tetragonal Sb2Te3 (I41md) | r2SCAN (remark: doubtful: it relaxed to a cell whose proportions differ from the given one's by over 8%) | median energy of the optical transitions 2.651 eV
monoclinic PtMoSe3Te (Pm) | rev-vdW-DF2 | formation energy -0.14 eV per atom
rock-salt ScP (Fm-3m) | HSE06 | density of states within about 0.2 eV of the Fermi level 0.077 states/eV per atom
tetragonal UBiTe (P4/nmm), (001) in-plane biaxial strain of +3% | HISS | largest spin moment on one atom 2.795 μB
orthorhombic InGaSbAs (Pmm2) | r2SCAN | formation energy -0.28 eV per atom
chalcopyrite-type CuPN2, (100) in-plane biaxial strain of +0.8% | GLLB-SC | electron effective mass 0.42 electron masses
orthorhombic Pt8Cu3AgGa4 (Immm), under 5 GPa pressure | r2SCAN | density of states within about 0.4 eV of the Fermi level 0.243 states/eV per atom
triclinic C6H12N2O4 (P-1) | PBEsol+D3 | calculated smallest direct gap 3.163 eV
monoclinic Ag2Te2Se (C2/m), -4.5% biaxial strain parallel to (001), zero out-of-plane strain | r2SCAN (remark: doubtful) | energy relative to the unstrained cell 41.17 meV/atom
orthorhombic Ti2TaAl3 (Cmmm), uniaxial strain ∥ [100]: -2.4% | PBEsol | reflectance at 589 nm 51.97 % | refractive index at 589 nm 3.135 | extinction coefficient at 589 nm 3.002 | refractive index at 193 nm 1.950 | extinction coefficient at 193 nm 2.787
Mn2FeSi (I4/mmm) | PBEsol (remark: doubtful) | lowest optical phonon at the zone centre (negative if imaginary) 179.4 cm⁻¹
hexagonal IrNi5 (P-62m), under 4 GPa pressure | HSE06 | density of states within about 0.2 eV of the Fermi level 0.312 states/eV per atom | spin polarisation near the Fermi level -25.69 % | largest spin moment on one atom 1.022 μB
orthorhombic YCrFeCoC (Pmmm), (001) in-plane biaxial strain of -3% | optPBE-vdW | magnetic moment 0.27 μB per atom
orthorhombic UCr2 (Imma) | r2SCAN | lowest optical phonon at the zone centre (negative if imaginary) 94.86 cm⁻¹
tetragonal HfSiSe (P4/nmm), (100) in-plane biaxial strain of -1% | r2SCAN | lattice constant c 8.249 Å | density 8.883 g/cm³ | mean distance to the nearest neighbour 2.672 Å | shortest distance from Si to its first shell of neighbours 2.544 Å | longest distance from Si to its first shell of neighbours 2.774 Å | strain normal to the (100) plane 0.607 %; vs observed: unstrained HfSiSe (P4/nmm): a = 3.63, c = 8.32 Å; unstrained HfSiSe (tetragonal, P4/nmm): density 8.65 g/cm³ (X-ray density)
AuAl8 (I4/mmm), +1.5% biaxial strain in the (100) plane, other dimensions held | MACE-MPA-0 (machine-learned potential) | energy relative to the unstrained cell 4.011 meV/atom | mean in-plane stress, positive in tension 2.525 GPa
orthorhombic Pt8GaGe2 (Immm) | PBEsol (remark: without LO-TO splitting) | highest zone-center phonon 216 cm⁻¹
21R-SiC | r2SCAN | lattice constant a 3.078 Å | lattice constant c 52.85 Å | density 3.224 g/cm³ | mean distance to the nearest neighbour 1.885 Å | shortest distance from C to its first shell of neighbours 1.884 Å | longest distance from C to its first shell of neighbours 1.893 Å; vs observed: a = 3.08, c = 52.89 Å (21R); SiC (6H + 15R): density 3.22 g/cm³ (ceramic, hot-pressed, Archimedes water immersion)
rhombohedral In7P4As3 (R3m), R3m ordering, 14% unlike pairs | HSE06 | density 5.098 g/cm³ | mean distance to the nearest neighbour 2.579 Å | lattice constant a 4.232 Å | lattice constant c 72.60 Å
monoclinic La2FeAlO6 (C2/m), (001) in-plane biaxial strain of +3% | MACE-MPA-0 (machine-learned potential) | volume 12.3 Å³ per atom
tetragonal CrSn2O6 (P42/mnm), uniaxial strain ∥ [110]: -0.8% | r2SCAN | onset of strong absorption (10 per μm) 1.523 eV | reflectance at 589 nm 13.34 % | refractive index at 589 nm 1.996 | extinction coefficient at 589 nm 0.487 | refractive index at 193 nm 1.966 | extinction coefficient at 193 nm 1.140
tetragonal La2CrCu3P4 (P-4m2) | PBEsol | volume 16.4 Å³ per atom
C10H8BrAs3O2 (P21/m) | B1WC | calculated band gap 2.38 eV
orthorhombic VFeCoAg (Pmmm) | PET-OMat-S (machine-learned potential) | formation energy 0.25 eV per atom